DFT results

| crystal | symmetry | case | experiment | method | remark | result |
|---|---|---|---|---|---|---|
| alumina | Pbcn, no. 60 | molybdenum substitutional on aluminum (MoAl), 12.5% Mo-doped | undoped Al2O3 (phase not stated): band gap 8.8 eV | evGW0@r²SCAN | - | calculated largest energy gap near the Fermi level 4.652 eV; calculated energy gap between occupied and unoccupied states 4.652 eV |
| Co$_{2}$CuAs$_{2}$O$_{8}$ | P$\bar{1}$, no. 2 | - | - | HSE | doubtful | calculated largest energy gap near the Fermi level 2.810 eV |
| Ni$_{5}$Nb$_{3}$Sb$_{5}$ | C2, no. 5 | titanium substitutional on niobium (TiNb) (site 1 of 2), substitution level 1/6 | - | GAM | - | calculated largest energy gap near the Fermi level 0.386 eV; calculated energy gap between occupied and unoccupied states 0.000 eV |
| Pb$_{5}$Mg$_{3}$S$_{8}$ | Amm2, no. 38 | gallium substitutional on magnesium (GaMg) (site 1 of 2), substitution level 1/6 | - | HSE | - | calculated largest energy gap near the Fermi level 0.849 eV; calculated energy gap between occupied and unoccupied states 0.000 eV |
| RbGeVCl$_{6}$ | P312, no. 149 | neutral interstitial chlorine ($\mathrm{Cl_{i}}$), simulation box of 27 atoms | - | HSE | doubtful | calculated largest energy gap near the Fermi level 1.305 eV |
| FeBe$_{4}$Si | F$\bar{4}$3m, no. 216 | - | - | DD-RSH-CAM | - | calculated largest energy gap near the Fermi level 1.111 eV; calculated energy gap between occupied and unoccupied states 1.111 eV |
| CoPb$_{2}$TeO$_{6}$ | C2/m, no. 12 | gallium substitutional on cobalt (GaCo), substitution level 1/4 | - | r²SCAN0 | doubtful: the moment doesn't fit the electron count, so bands are partly filled on this k-mesh | calculated largest energy gap near the Fermi level 2.421 eV; calculated energy gap between occupied and unoccupied states 0.000 eV; total magnetization of the cell 8.5 Bohr magnetons; maximum local spin moment 2.735 Bohr magnetons |
| Ge$_{3}$SiO$_{8}$ | C2, no. 5 | neutral interstitial oxygen ($\mathrm{O_{i}}$), simulation box of 24 atoms | - | GGA-PBEsol | - | calculated largest energy gap near the Fermi level 2.829 eV; calculated energy gap between occupied and unoccupied states 2.829 eV |
| NiSr$_{2}$PoO$_{6}$ | C2/m, no. 12 | selenium substitutional on oxygen (SeO) (5-fold site), substitution level 1/18 | - | HSE | - | calculated largest energy gap near the Fermi level 1.003 eV; calculated energy gap between occupied and unoccupied states 1.003 eV |
| chalcopyrite ZnSiP2 | I-42d | Ru substituting for Zn, 1 in 8 | undoped ZnSiP2 (chalcopyrite, I-42d): band gap 2.17 eV | r²SCAN+D3(BJ) | - | calculated largest energy gap near the Fermi level 0.450 eV; calculated energy gap between occupied and unoccupied states 0.000 eV |
| LiAgAl2Se4 | I-42m | Cd substituting for Ag, 1 in 5 | - | HSE | - | calculated largest energy gap near the Fermi level 2.379 eV; calculated energy gap between occupied and unoccupied states 0.000 eV |
| ZrGeSeTe3 | Cmc21 | Cl substituting for Se, 1 in 6 | - | HSE06+D3(BJ) | - | calculated largest energy gap near the Fermi level 0.864 eV; calculated energy gap between occupied and unoccupied states 0.000 eV |
| Al$_{3}$InPAs$_{3}$ | Pmm2, no. 25 | neutral arsenic-on-phosphorus antisite defect (AsP), simulation box of 32 atoms | - | HSE | - | calculated largest energy gap near the Fermi level 1.918 eV; calculated energy gap between occupied and unoccupied states 1.918 eV |
| orthorhombic silver aluminate | - | iridium substitutional on silver (IrAg), substitution level 1/8 | undoped AgAlO2 (Pna21): band gap 2.83 eV | HSE | - | calculated largest energy gap near the Fermi level 1.647 eV; calculated energy gap between occupied and unoccupied states 1.647 eV |
| Bi$_{5}$SbSe$_{3}$Te$_{6}$ | - | freestanding sheet | - | GGA-PBEsol | - | calculated largest energy gap near the Fermi level 0.721 eV; calculated energy gap between occupied and unoccupied states 0.721 eV |
| α-Cu3V2O8 | P-1 | Te substituting for V, 1 in 4 | undoped Cu3V2O8 (P-1): band gap 2.18 eV (powder, diffuse reflectance) | B3PW91 | doubtful: the moment doesn't fit the electron count, so bands are partly filled on this k-mesh | calculated largest energy gap near the Fermi level 1.819 eV; calculated energy gap between occupied and unoccupied states 0.000 eV; total magnetization of the cell 4 Bohr magnetons; maximum local spin moment 0.732 Bohr magnetons |
| AlInZnTe$_{4}$ | I$\bar{4}$, no. 82 | hafnium substitutional on indium (HfIn), substitution level 1/5 | - | GAM | - | calculated largest energy gap near the Fermi level 1.325 eV; calculated energy gap between occupied and unoccupied states 0.000 eV |
| YbCsCl$_{3}$ | R$\bar{3}$m, no. 166 | potassium substitutional on cesium (KCs), substitution level 1/7 | - | GGA-PBEsol | - | calculated largest energy gap near the Fermi level 0.622 eV; calculated energy gap between occupied and unoccupied states 0.622 eV |
| Cd$_{2}$PbTe$_{3}$ | Pmn2$_{1}$, no. 31 | - | - | HSE | - | calculated largest energy gap near the Fermi level 1.774 eV; calculated energy gap between occupied and unoccupied states 1.774 eV |
| CaCsSbBr$_{6}$ | P312, no. 149 | arsenic substitutional on antimony (AsSb), 25% As-doped | - | HSE | - | calculated largest energy gap near the Fermi level 3.823 eV; calculated energy gap between occupied and unoccupied states 3.823 eV |
| stannite Cu2CdGeSe4 | I-42m | S substituting for Se, 1 in 16 | undoped Cu2CdGeSe4 (α, stannite type, I-42m): band gap 1.29 eV | HISS | - | calculated largest energy gap near the Fermi level 1.312 eV; calculated energy gap between occupied and unoccupied states 1.312 eV |
| W$_{4}$STe$_{7}$ | Pm, no. 6 | neutral sulfur-on-tellurium antisite defect (STe) (site 5 of 7), simulation box of 24 atoms | - | GW (G0W0 from r²SCAN) | - | calculated largest energy gap near the Fermi level 1.024 eV; calculated energy gap between occupied and unoccupied states 1.024 eV |
| hafnium pyrovanadate | Pa$\bar{3}$, no. 205 | scandium substitutional on hafnium ($\mathrm{Sc_{Hf}}$), substitution level 1/4 | - | HISS | - | calculated largest energy gap near the Fermi level 4.671 eV; calculated energy gap between occupied and unoccupied states 0.000 eV; total magnetization of the cell 1 Bohr magnetons; maximum local spin moment 0.089 Bohr magnetons |
| AuKRbSb | P2$_{1}$/m, no. 11 | barium substitutional on rubidium (BaRb), substitution level 1/8 | - | SCAN+rVV10 | - | calculated largest energy gap near the Fermi level 1.046 eV; calculated energy gap between occupied and unoccupied states 0.000 eV |